According to r²SCAN+D3(BJ), Bi₂Y₂Se₃Te₃ (Cm) (under biaxial strain of -4.5% in the (100) plane, other dimensions fixed) has a computed minimum direct energy gap of 1.086 eV.
At the DFT (r2SCAN) level, In3GaP4 (P-43m) (-2% uniaxial strain along [110]) shows a computed electronic band gap of 1.00 eV. When In0.75Ga0.25P (P63mc) is measured, the band gap is 1.6 eV (nanostructure, 10 K, photoluminescence assigned to band-to-band emission).
At the GFN1-xTB (tight binding) level, ordered Sn₀.₂₅Si₀.₇₅C (P-43m) (under uniaxial strain of +1.6% in the [111] direction) shows an electron band mass of 0.52 m_0.
At the SevenNet-l3i5 (machine-learned potential) level, CdPbS₂ (R3m) shows a volume of 30.9 Å³ per atom.
At the DFT-PBE level, kieserite-type MgH2SeO5 (C2/c) (+1.5% uniaxial strain along [010]) shows a volume of 11.3 Å³ per atom.
At the DFT-PBE level, CaIrO3-type CoNaF₃ shows a crystallographic density D_x of 3.914 g/cc, a nearest-neighbor distance averaged over all atoms of 2.109 Å, a unit cell dimension a of 3.061 Å, a lattice parameter b of 10.30 Å, a c of 7.474 Å and a mean distance between the cobalt site and the 6 closest atoms of 2.062 Å.
According to HSE06@PBE, PbGeSi4N8 (R3m) has a computed minimum direct energy gap of 2.393 eV.
At the DFT (r2SCAN) level, ScCsI₄ (Cmmm) shows a unit cell dimension a of 11.71 Å, a lattice parameter b of 11.78 Å, a c of 4.417 Å, a crystallographic density D_x of 3.735 g/cc and a nearest-neighbor distance averaged over all atoms of 3.026 Å.
At the MACE-MPA-0 (machine-learned potential) level, AgCsH₄SO₅ (Cm) shows a formation energy of -1.26 eV/atom.
According to B3LYP, GaN has a computed minimum direct energy gap of 3.469 eV. When GaN (P63mc) is measured, the band gap is 3.42 eV (direct).
At the DFT-PBE level, La₂TeO₆ (R-3) shows a crystallographic density D_x of 6.072 g/cc.
At the DFT (LDA) level, Si shows a volume of 19.6 Å³ per atom. Experimentally, it has a volume of 20.02 Å³/atom (300 K, diffraction).
According to DFT (LDA), Zr₃CaBa₂O₉ (Cmmm) has a computed electronic band gap of 3.06 eV.
According to DFT-PBE, α-Zr (P6₃/mmc) (uniaxial [0001] strain of +1%, laterally clamped) has a D(E) averaged from about 0.2 eV below to about 0.2 eV above E_F of 1.047 states/eV per atom, a mean Fermi velocity ⟨v_F⟩ of 2.836 10⁵ m/s, an energy relative to the unstrained structure of 1.065 meV atom⁻¹ and a tension-positive uniaxial stress of 1.568 GPa.
According to HSE06@PBE, β-Si3N4 (P63/m) has a computed minimum direct energy gap of 6.115 eV. Experiment gives Si3N4 (cubic spinel, Fd-3m) a band gap of 4.8 eV (powder, soft X-ray absorption and emission spectroscopy).
At the PBEsol0 level, wurtzite GaAs (P6₃mc) (biaxial ε_∥ = -2.4%, (0001) plane) shows a computed electronic band gap of 1.83 eV. In experiments on unstrained GaAs (cubic, F-43m), the band gap is 1.4 eV (298 K).
At the GFN1-xTB (tight binding) level, GaAlIn₂N₄ (Cm) (biaxial ε_∥ = -0.5%, (100) plane) shows an energy relative to the unstrained structure of 0.501 meV atom⁻¹ and a half-trace of the in-plane stress tensor (compression negative) of -0.842 GPa.
According to DFT-PBE, Hf2TiN2O (I4/mmm) (at 16 GPa) has a computed electronic band gap of 0.00 eV.
According to r²SCAN+rVV10, SnO (Cmce) has a formation energy of -1.34 eV/atom. When SnO (P4/nmm) is measured, the formation enthalpy is -285.8 kJ/mol (298 K).
According to revTPSS, Mg₃Sb₂As₂P₂ (Cmm2) (under uniaxial strain of +1% in the [010] direction) has a D(E) averaged from about 0.2 eV below to about 0.2 eV above E_F of 0.248 states/eV per atom.
At the rSCAN level, AlZn (Fd-3m) (using the LiAl cell parameters) (remark: doubtful) shows a D(E) averaged from about 0.2 eV below to about 0.2 eV above E_F of 0.343 states/eV per atom.
At the DFT-PBEsol level, TaW (Cmme) (-0.5% biaxial strain in the (100) plane) shows a volume of 16.5 Å³ per atom.
According to rSCAN, VNbO₄ (Cmmm) (remark: not the ground state) has a max. atomic spin moment m_s of 1.521 μ_B.
According to AM05, AlCo₂Nb (P4/mmm) has a volume of 12.5 Å³ per atom.
At the PBE+U level, Sr3CoO4F (I4/mcm) shows a unit cell dimension a of 6.833 Å and a c of 11.50 Å.
According to DFT (r2SCAN), 3R-CrAgO₂ has a max. atomic spin moment m_s of 2.888 μ_B.
According to PBE+D3(BJ), ordered MoS₁.₇₅Se₀.₂₅ (Cm) (biaxial ε_∥ = +0.8%, (100) plane) has a volume of 17.8 Å³ per atom.
At the PET-OMat-S (machine-learned potential) level, beta-quartz SiO₂ shows a volume of 14.0 Å³ per atom. As measured, it has a volume of 13.23 Å³/atom (diffraction).
According to DFT-PBEsol, GaInBSb₃ (P3m1) has a D(E) averaged from about 0.2 eV below to about 0.2 eV above E_F of 0.124 states/eV per atom.
According to DFT-PBEsol, Ni₃PdCo₂ (P3m1) (biaxial ε_∥ = -1.5%, (0001) plane) has a D(E) averaged from about 0.2 eV below to about 0.2 eV above E_F of 1.178 states/eV per atom, a spin polarization near E_F of -71.85 %, a max. atomic spin moment m_s of 1.742 μ_B, an energy relative to the unstrained structure of 7.731 meV atom⁻¹ and a half-trace of the in-plane stress tensor (compression negative) of -7.650 GPa.
At the PET-MAD-S 1.6+D3(BJ) (machine-learned potential) level, ordered In₀.₅Al₁.₅O₃ (R3) (biaxial ε_∥ = -1.5%, (10-10) plane) shows an energy relative to the unstrained structure of 5.700 meV atom⁻¹ and a half-trace of the in-plane stress tensor (compression negative) of -6.643 GPa.
According to PBE+U, Ni₂Y₂Sr₄O₉ (Fmmm) has a unit cell dimension a of 8.556 Å, a lattice parameter b of 8.694 Å and a c of 15.38 Å.